Simulation summary

## Cd₂SbAs₂Cl (space group C2/c)
r²SCAN+rVV10 results
shear modulus μ: 15 GPa
Young's modulus E: 40 GPa

## Y2Ru3Ge5 (space group Ibam)
r²SCAN+rVV10 results
shear modulus μ: 79 GPa
Young's modulus E: 202 GPa

## Ti6Ga2C (space group P-3m1)
r²SCAN results
shear modulus μ: 74 GPa
Young's modulus E: 186 GPa

## Rb2LiSb (space group Cmcm)
r²SCAN+rVV10 results
shear modulus μ: 7 GPa
Young's modulus E: 19 GPa

## Mg2CoH5 (space group P4/nmm)
r²SCAN results
shear modulus μ: 60 GPa
Young's modulus E: 143 GPa

## La₃Al₂O₇ (space group I4/mmm)
r²SCAN results
shear modulus μ: 107.3 GPa
Young's modulus E: 271 GPa

## ScSbTe₃ (space group Pnma)
r²SCAN+D4 results
shear modulus μ: 14 GPa
Young's modulus E: 36 GPa

## Fe3GaSi2 (space group P212121)
r²SCAN results
shear modulus μ: 106 GPa
Young's modulus E: 263 GPa

## ScMn₆GaGe₅ (space group P6̄m2)
r²SCAN results
shear modulus μ: 92 GPa
Young's modulus E: 224 GPa

## Ca₃GaAs₃ (space group Pnma)
r²SCAN+rVV10 results
shear modulus μ: 34 GPa
Young's modulus E: 84 GPa

## D019 Ti₃Al
r²SCAN results
shear modulus μ: 65.3 GPa
Young's modulus E: 166 GPa
observed: shear modulus = 59 GPa, Young's modulus = 145 GPa (α2)

## K₂TiS₃ (space group C2/c)
r²SCAN results
shear modulus μ: 12 GPa
Young's modulus E: 32 GPa

## Mn₅O₈ (space group C2/m)
r²SCAN+U+rVV10 results
shear modulus μ: 62 GPa
Young's modulus E: 165 GPa

## Ti₃O₅ (space group C2/m)
r²SCAN results
shear modulus μ: 82 GPa
Young's modulus E: 215 GPa

## D8m W₅Si₃
r²SCAN results
shear modulus μ: 137 GPa
Young's modulus E: 354 GPa

## TaIr₂Zn (space group I4/mmm)
r²SCAN results
shear modulus μ: 113 GPa
Young's modulus E: 298 GPa

## Sr5Bi2Te2S6 (space group P-3m1)
r²SCAN+rVV10 results
shear modulus μ: 25 GPa
Young's modulus E: 62 GPa

## Ti2NbSi (space group P42/n)
r²SCAN results
shear modulus μ: 86 GPa
Young's modulus E: 219 GPa

## Sr₃In₂O₅F₂ (space group I4/mmm)
r²SCAN results
shear modulus μ: 36 GPa
Young's modulus E: 96 GPa

## CuNbTe₂ (space group P2₁/m)
r²SCAN+rVV10 results
shear modulus μ: 43 GPa
Young's modulus E: 109 GPa

## Li5NbO5 (space group C2/m)
r²SCAN results
shear modulus μ: 72 GPa
Young's modulus E: 176 GPa

## Ca₃Ag₄Al₇ (space group Immm)
r²SCAN results
shear modulus μ: 33 GPa
Young's modulus E: 86 GPa

## Sb₂C₄O₅F₁₂ (space group C2/c)
r²SCAN+D4 results
shear modulus μ: 7 GPa
Young's modulus E: 16 GPa

## calcite-type ScBO₃
r²SCAN results
shear modulus μ: 86 GPa
Young's modulus E: 222 GPa